formula; symmetry; system; method; remark; result; lab value
Sn3InO; Pm-3m; -; LDA; -; E_form -0.41 eV/atom; -
Ti2CuAl3; R-3m; -; PBEsol+DMFT; -; "largest persistent d-electron local moment in the paramagnet 0.384 μB; largest equal-time local magnetic moment of any d shell 1.685 μB; QP mass enhancement 1.299"; -
ordered Cd0.25Zn0.75S0.75Se0.25; R3m; -; HSE06; -; calculated band gap 2.62 eV; -
VGe2; I4/mmm; -; SOGGA11; without LO-TO splitting; highest Γ-point phonon frequency 217 cm⁻¹; -
MgCdSe2; P4/mmm; -; PBEsol; -; "mean density of states in a window of roughly ±0.2 eV centred on E_F 0.160 states/eV per atom; mean carrier speed at the Fermi energy 3.445 10⁵ m/s"; -
KCaBr3; R-3; -; r2SCAN+rVV10; -; E_form -2.36 eV/atom; -
Zr3RhCu2Al3; P-62m; -; LDA; -; mean density of states in a window of roughly ±0.2 eV centred on E_F 0.799 states/eV per atom; -
BaAs3; P2_1/c; -; DD-RSH-CAM+SOC; -; calculated band gap 1.56 eV; -
BeCdSeTe; Pmm2; +0.5% isotropic strain within the (100) plane; PET-MAD-S 1.6 (machine-learned potential); -; volume per atom 25.5 A^3/atom; -
ZrW2Mo5; I4/mmm; -; r2SCAN; -; lowest zone-centre optic mode frequency (negative when imaginary) 122.4 cm⁻¹; -
Ag2HgZrTe4; I-42m; -; r2SCAN50; -; calculated band gap 2.97 eV; -
Al2Te3Se2; Cm; -; HSE06; -; calculated band gap 1.69 eV; -
Si5Ge; P3m1; -; HSE06; -; volume per atom 20.5 A^3/atom; -
Sn2Se; P6_3/mmc; -; optB88-vdW; -; lowest zone-centre optic mode frequency (negative when imaginary) -57.33 cm⁻¹; -
Ti2Ag2C; R-3m; -; PBEsol; -; "resistivity–mean free path product in the basal plane 23.97 10⁻¹⁶ Ω m²; (ρλ)_c 22.16 10⁻¹⁶ Ω m²; Poisson's ratio (Voigt–Reuss–Hill average) 0.295; v_L (polycrystal) 5.379 km s⁻¹; transverse sound velocity v_t of the polycrystalline aggregate 2.900 km s⁻¹; θ_D^el 396.2 K"; -
MoPt2-type VPt2; Immm; -2.25% biaxial strain in the (010) plane; r2SCAN+SOC; -; volume per atom 14.1 A^3/atom; unstrained VPt2 (Immm): volume = 14.39 Å³/atom (diffraction)
lithium peroxide; P4_2/mnm; under 12 GPa; HSE06; -; calculated lowest direct bandgap 5.770 eV; LiO (P63/mmc) at ambient pressure: optical gap = 3.0 eV (powder, 295 K, UV/Vis diffuse reflectance)
BaNiZnF6; P312; -; M05-2X; -; calculated band gap 10.82 eV; -
Ti2Rh; I4/mmm; -; r2SCAN; -; "mean density of states in a window of roughly ±0.2 eV centred on E_F 0.423 states/eV per atom; mean carrier speed at the Fermi energy 4.415 10⁵ m/s; G_Hill 90.88 GPa; Young's modulus E in the Hill approximation 232.1 GPa; c11 309.1 GPa; c12 107.7 GPa"; -
LaAs2O4Br; P4/mmm; -; MACE-MPA-0 (machine-learned potential); -; lowest zone-centre optic mode frequency (negative when imaginary) -263.3 cm⁻¹; -
InGa2; I4/mmm; -; HSE06; -; "mean density of states in a window of roughly ±0.2 eV centred on E_F 0.305 states/eV per atom; mean carrier speed at the Fermi energy 13.29 10⁵ m/s"; -
zinc-blende cadmium sulphide; F-43m; uniaxial [001] strain of +1%; r2SCAN; without LO-TO splitting; highest Γ-point phonon frequency 230 cm⁻¹; CdS (F-43m): highest zone-centre phonon = 246 cm⁻¹ (film, 4.1 nm, 100 K, in situ resonant Raman)
L12 Au3Cu; -; -; HISS; -; volume per atom 16.2 A^3/atom; volume = 17.07 Å³/atom (diffraction)
BaLa2SnO6; R3; constrained to the SrLa2SnO6 lattice; PBEsol; -; calculated band gap 3.37 eV; -